PBEsol run on rhombohedral Pb₄SnSe₂Te₃ (R3m) finished: length of lattice vector a = 4.437 Å, lattice parameter c = 54.32 Å, ρ = 8.004 g cm⁻³, mean NN distance = 3.113 Å
r2SCAN run on orthorhombic AgK₂Sb (Cmcm), -1.5% uniaxial strain along [100] finished: length of lattice vector a = 10.33 Å, cell length b = 8.358 Å, lattice parameter c = 6.277 Å, ρ = 3.773 g cm⁻³, mean NN distance = 3.118 Å, distance from antimony to the closest atom in its first coordination shell = 2.704 Å
PBEsol run on trigonal Zn₂CdS₃ (P3m1), +0.8% biaxial strain in the (11-20) plane finished: length of lattice vector a = 3.902 Å, lattice parameter c = 9.711 Å, ρ = 4.434 g cm⁻³, mean NN distance = 2.356 Å, distance from sulfur to the closest atom in its first coordination shell = 2.318 Å, distance from S to its farthest first-shell neighbor = 2.520 Å
PBEsol run on Ba2HoSbO6 (Fm-3m) (remark: not the ground state) finished: length of lattice vector a = 8.393 Å, ρ = 7.385 g cm⁻³, mean NN distance = 2.210 Å, distance from oxygen to the closest atom in its first coordination shell = 1.994 Å, distance from O to its farthest first-shell neighbor = 2.202 Å; vs observed: a = 8.412 Å (neutron powder diffraction)